Within r2SCAN+D3(BJ), VTe₂ (vanadium ditelluride) (P3̄m1, no. 164) (+3.6% shear, axes [11̄00] and [0001]) (remark: doubtful: the cells may be in different spin or electronic states, so their differences needn't come from the stated change) is found to have a density of states within about 0.2 eV of the Fermi energy of 0.660 states/eV per atom, a ⟨vF⟩ of 2.593 10⁵ m/s, a spin polarization near the Fermi level of 69.56 %, a largest atomic spin magnetic moment of 1.638 μB, a strain energy of 0.301 meV/atom and a shear stress of 0.453 GPa.

Within PBEsol, Mg₃Sr₂O₅ (Immm, no. 71) is found to have a θD from the mean sound velocity of 545.2 K.

As₂SSe₂ (R3̄m, no. 166) ((0001) in-plane biaxial strain of +3%) was studied in CHGNet 0.3.0+D3(BJ) (machine-learned potential), where its average volume per atom equals 21.9 Å3/atom.

AlAgSiS₄ (I4̄, no. 82) ((001) in-plane biaxial strain of -0.5%) was studied in N12, where its static dielectric constant equals 7.5.

NbTa2C2 (R-3m) (on the lattice of NbV2C2) was studied in r2SCAN, where its density of states within about 0.2 eV of the Fermi energy equals 0.260 states/eV per atom, its orientationally averaged unscreened plasma frequency equals 5.574 eV, its bare in-plane plasma frequency ωp,ab equals 4.834 eV, its intraband plasma frequency ωp (E ∥ c) equals 6.817 eV, its directionally averaged resistivity–mean free path product equals 12.65 10⁻¹⁶ Ω m² and its basal-plane resistivity scaling figure of merit (ρ0λ) equals 15.53 10⁻¹⁶ Ω m².

MgLa2Zn (Fm-3m) was studied in optB86b-vdW, where its average volume per atom equals 27.9 Å3/atom.

Within PBEsol, SrCa2LaRh (P4/mmm) (on the lattice of SrCa2LaNi) is found to have a c-axis resistivity scaling figure of merit (ρ0λ) of 19.71 10⁻¹⁶ Ω m².

Within TM, ZrNbCN (R3m, no. 160) is found to have a density of states within about 0.2 eV of the Fermi energy of 0.339 states/eV per atom and a ⟨vF⟩ of 6.541 10⁵ m/s.

AgSO₄ (silver(II) sulfate) (I4̄, no. 82) was studied in MACE-MPA-0 (machine-learned potential) (remark: doubtful: it relaxed to a cell whose proportions differ from the given one's by over 8%; without LO-TO splitting), where its highest-frequency Γ mode without LO–TO splitting equals 914 1/cm. As measured, AgSO4 (beta, monoclinic CuSO4-related, P21/c) has a highest zone-centre phonon of 1184 cm⁻¹ (powder, Raman spectroscopy).

Within r2SCAN, CaAuAs (P63mc) (remark: doubtful) is found to have a VRH shear modulus G of 32.26 GPa, a VRH Young's modulus of 83.75 GPa, an elastic modulus C11 of 158.4 GPa, an elastic modulus C12 of 89.19 GPa, an elastic modulus C13 of 25.78 GPa and an elastic modulus C33 of 83.98 GPa.

TaPt2 (Cmcm) (-0.75% uniaxial strain along [100]) was studied in HSE06, where its average volume per atom equals 16.0 Å3/atom. When unstrained TaPt2 (Cmcm) is measured, the volume is 15.90 Å³/atom (diffraction).

FeRuTiGe (F4̄3m, no. 216) (+3% axial strain in the [001] direction) was studied in PBEsol, where its average volume per atom equals 12.9 Å3/atom.